Calculated properties

[RPBE] beta-Li3N (#194): calculated Eg = 1.3 eV [lab value: Li3N (P6/mmm): band gap 2.2 eV (300 K)]
[PW91] rock salt SrS (#225), -1% uniaxial strain along [001]: calculated Eg = 2.4 eV [lab value: unstrained SrS (Fm-3m): band gap 4.1 eV]
[WC] α-Ta2C, -2.4% biaxial strain in the (0001) plane: calculated Eg = 0.0 eV [lab value: unstrained Ta2C (P-3m1): band gap 0 eV (a metal, no gap)]
[PBEsol] antiperovskite Sr3NSb, +1.6% biaxial strain in the (111) plane: calculated Eg = 0.2 eV [lab value: Sr3NSb (Pm-3m): optical gap 1.15 eV (at an unstated temperature, by diffuse reflectance, on a powder)]